First-principles data

With MACE-MPA-0 (machine-learned potential), we obtain for ordered Tm2Cd0.5Hg0.5S4 (space group F-43m) an average volume per atom of 25 A^3/atom.
With DFT-PBEsol, we obtain for Sr4Sb4BiP3 (space group I4mm) an average volume per atom of 30 A^3/atom.
With PBE+D3(BJ), we obtain for SnZrSe2Te2 (space group Pm) an average volume per atom of 29 A^3/atom.
Calculations on ordered Si0.375Ge0.625 (space group P-43m) with DFT-PBEsol yield an average volume per atom of 22 A^3/atom.
Calculations on ReCoP (space group Pnma) with PET-OMat-S (machine-learned potential) yield an average volume per atom of 12 A^3/atom.
With DFT-PBEsol, we obtain for TaWSi4 (space group Cmmm) an average volume per atom of 14 A^3/atom.
With DFT-PBE, we obtain for Cd2V2O7 (space group C2/m) an average volume per atom of 15 A^3/atom. As measured, Cd2V2O7 (P-1) has a volume of 12.79 Å³/atom (296 K, diffraction).
With PBE+D4, we obtain for Rb2SrZnF6 (space group P4/mmm) an average volume per atom of 19 A^3/atom.